Simulation summary

When alpha-cristobalite SiO2(100) (5.1 Å thin film) is calculated with PBE0@PBE, the electron affinity (EA) is 1.98 eV. In the lab, SiO2 (phase not stated) shows an electron affinity of 0.9 eV.
When Al5P3As2(100) in Imm2, No. 44 (5.9 Å thin film) is calculated with PBE+D3, the electron affinity (EA) is 5.29 eV.
We ran HSE06@PBE on the (11-20) surface of Ga2AlSb3 in P3m1 (4.4 Å film) and found that its electron affinity (EA) is 3.59 eV.
When the (010) surface of Sc2AlInN4 in Cm (6.3 Å film) is calculated with GGA-PBEsol, the electron affinity (EA) is 3.24 eV.
We ran rev-vdW-DF2 on a freestanding sheet of Sn2SSe3 in Pm, No. 6 (1 ML) (remark: doubtful) and found that its electron affinity (EA) is 5.64 eV.
When NaLiSe(110) in F-43m, No. 216 (18.4 Å thin film) is calculated with GGA-PBEsol (remark: doubtful: the cells may differ in a second way, such as a distortion that only some of them made, so their differences needn't come from the stated change), the electron affinity (EA) is 2.25 eV.
We ran HSE on Al2AsSb(11-20) in R3m, No. 160 (12.6 Å thin film) and found that its electron affinity (EA) is 4.10 eV.
We ran RPBE on GeS(11-20) in R3m, No. 160 (7.5 Å thin film) and found that its electron affinity (EA) is 3.81 eV. As measured, GeS (Pnma) has an electron affinity of 4.11 eV (photoemission ionisation energy minus band gap).